With rev-vdW-DF2, we obtain for Ba2Pt2Pd2Sb3 (I-4m2) a mean atomic volume of 25.5 Å³ per atom.
Calculations on Zn3STe2 (C222) (biaxial ε_∥ = -2.25%, (001) plane) with Stillinger-Weber (force field) (remark: doubtful: it relaxed to a cell whose proportions differ from the given one's by over 8%) yield a mean atomic volume of 23.7 Å³ per atom.
With SOGGA, we obtain for Hg2Cd3Te5 (R3m) a mean atomic volume of 34.0 Å³ per atom.
With PBEsol, we obtain for Au5Ag4Sn (P3m1) a mean atomic volume of 19.6 Å³ per atom.
With r2SCAN-L, we obtain for Hg5ZnSTe5 (P3m1) a mean atomic volume of 33.4 Å³ per atom.
Calculations on CdHgSSe (P3m1) (biaxial ε_∥ = -0.8%, (0001) plane) with Stillinger-Weber (force field) yield a mean atomic volume of 26.2 Å³ per atom.
With HSE06, we obtain for C14 TiCr2 (P63/mmc) a mean atomic volume of 13.0 Å³ per atom. Measurements on it find a volume of 14.05 Å³/atom (diffraction).
With PBEsol, we obtain for CoPt2Cu2Al (Fmm2) (under 12 GPa pressure) a mean atomic volume of 12.6 Å³ per atom.
With PET-OMat-S (machine-learned potential), we obtain for CuGa4AlTe8 (P-42m) ([001] axis strained uniaxially by +3%) a mean atomic volume of 31.7 Å³ per atom.
With PBEsol, we obtain for W2RuCo5 (Amm2) ([010] axis strained uniaxially by +3%) a mean atomic volume of 11.8 Å³ per atom.
Calculations on MgFeRh4Al2 (P4/mmm) with MACE-MPA-0 (machine-learned potential) yield a mean atomic volume of 13.9 Å³ per atom.
With rev-vdW-DF2, we obtain for Hf2TiSe6 (R-3) a mean atomic volume of 23.7 Å³ per atom.
Calculations on Ca2CrI6 (P-31m) (under 1 GPa pressure) with rev-vdW-DF2 yield a mean atomic volume of 35.2 Å³ per atom.
Calculations on ZnInSiN3 (Cc) with PBEsol yield a mean atomic volume of 11.8 Å³ per atom.
With PBEsol, we obtain for Cu2HgGeS3Se (Cm) a mean atomic volume of 20.4 Å³ per atom.
With MACE-MPA-0 (machine-learned potential), we obtain for tetragonal Sr3Ru2O7 (biaxial ε_∥ = -0.8%, (001) plane) a mean atomic volume of 13.4 Å³ per atom. Measurements on unstrained Sr3Ru2O7 (I4/mmm) find a volume of 12.96 Å³/atom (diffraction).
Calculations on HgSnAs2 (Cm) with PBEsol yield a mean atomic volume of 28.5 Å³ per atom.
With HSEsol, we obtain for Pb4HgSeTe4 (I4mm) a mean atomic volume of 31.1 Å³ per atom.
Calculations on TaMoCo4 (P-3m1) with EAM (force field) yield a mean atomic volume of 13.0 Å³ per atom.
With MS2, we obtain for Cu5AgP (P4/mmm) a mean atomic volume of 12.8 Å³ per atom.
With MACE-MPA-0 (machine-learned potential), we obtain for BiPb2NbO6 (Amm2) a mean atomic volume of 17.6 Å³ per atom.
Calculations on Cu2ZnSiSe2Te2 (C2) with HSE06 yield a mean atomic volume of 24.1 Å³ per atom.
With r2SCAN+D3(BJ), we obtain for W2Mo2S5Te3 (P3m1) a mean atomic volume of 20.4 Å³ per atom.
With r2SCAN+D3(BJ), we obtain for SrLi4P2 (Cmmm) a mean atomic volume of 18.5 Å³ per atom.
With r2SCAN, we obtain for Mg2LaAs2 (P-3m1) (+4.5% biaxial strain in the (0001) plane) a mean atomic volume of 25.3 Å³ per atom.
Calculations on C48H20I4 (P-1) with rVV10 yield a mean atomic volume of 11.7 Å³ per atom.
With r2SCAN, we obtain for Cd6HgTe7 (R3m) a mean atomic volume of 35.3 Å³ per atom.
Calculations on Cs2RbIrO6 (Fm-3m) with PBEsol yield a mean atomic volume of 18.9 Å³ per atom.
With rVV10, we obtain for C11H6ClO3P (P-1) (under 1.5 GPa pressure) a mean atomic volume of 10.2 Å³ per atom. Measurements on C11H6ClO3P (P-1) at ambient pressure find a volume of 11.48 Å³/atom (143 K, diffraction).
With r2SCAN+D3(BJ), we obtain for CS14 (R-3m) a mean atomic volume of 25.4 Å³ per atom. When it is measured, the volume is 25.30 Å³/atom (diffraction).
Calculations on FeCo3Au3 (R3m) with PBEsol yield a mean atomic volume of 13.8 Å³ per atom.
Calculations on Pt5AlGe (P4/mmm) with LDA yield a mean atomic volume of 15.1 Å³ per atom.